## PtSn2NbSe8 (P2/m)
r²SCAN results
remark: doubtful: it includes the strain energy of another functional's geometry
formation energy: -0.50 eV per atom

## InHf4GeN2 (P-6m2)
r2SCAN+SOC results
formation energy: -1.16 eV per atom

## MnCr2Ti (F-43m)
r²SCAN results
remark: doubtful: a missing or small moment may come from starting with too little spin, or none
formation energy: 0.16 eV per atom

## cesium metaphosphate (Immm)
PBEsol results
formation energy: -2.24 eV per atom
experiment: CsPO3 (P21/c): formation enthalpy -1241 kJ/mol (298.15 K, National Bureau of Standards evaluation)

## SnIn2Pt2 (P-3m1)
PBEsol results
formation energy: -0.43 eV per atom

## Al3Zr (P4/mmm)
r²SCAN results
formation energy: -0.16 eV per atom
experiment: Al3Zr (D023 tetragonal (tI16), I4/mmm): formation enthalpy -0.5348 eV/atom (298 K, solution calorimetry in liquid Al)

## Au4Ru2Sc3Zr3 (I4/mmm)
PBEsol results
formation energy: -0.66 eV per atom

## YRu2Ga2C (P4/mmm)
optPBE-vdW results
formation energy: -0.41 eV per atom